Computed values

- InGaN2 in Pmn21, (100) surface, 5.1 Å film: HSE06@PBE calculated electronic band gap 1.5 eV [expt.: In0.5Ga0.5N (alloy, wurtzite, P63mc): band gap 1.75 eV (film, 295 K, optical absorption)]
- tetragonal HfO4Zr in I41/a, point defect Hf_i×, 24-atom cell: PBE calculated largest gap near EF 2.525 eV, calculated gap between the highest occupied and lowest unoccupied levels 0.675 eV
- trigonal Al4GaInN6 in P3m1: HSE06 calculated largest gap near EF 2.403 eV, calculated gap between the highest occupied and lowest unoccupied levels 2.403 eV
- tetragonal AlAs4Ga4P in I-4m2, (100) face, 6.0 Å film: HSE06 CBM depth below vacuum 4.7 eV
- monoclinic C5GeSi6 in Cm: LDA density of states within about 0.4 eV of the Fermi energy 0.098 states/eV per atom
- C54-Si2Ti: PBEsol ΔEf -0.7 eV per atom [expt.: formation enthalpy -170 kJ/mol (give or take 0.029, by high-temperature calorimetry)]
- WMoSSe3 in P3m1, neutral Mo-on-W antisite, 24-atom cell, from the pure elements: rev-vdW-DF2 E_form -0.4 eV
- rhombohedral Br3Sb in R-3, freestanding sheet, 4 layers: r2SCAN+D3(BJ) CBM depth below vacuum 3.9 eV
- monoclinic HfO3SSn in Cm: PBE electron effective mass m* 0.34 m₀
- ilmenite-type ZnGeO3 in R-3, (11-20) surface, 7.5 Å film: PBEsol calculated electronic band gap 2.0 eV
- cubic LuMg3 in Pm-3m, (111) face, 13.0 Å film: LDA (remark: doubtful) density of states within about 0.2 eV of the Fermi energy 0.941 states/eV per atom
- Mo3S4Se2, freestanding sheet: PBEsol CBM depth below vacuum 4.0 eV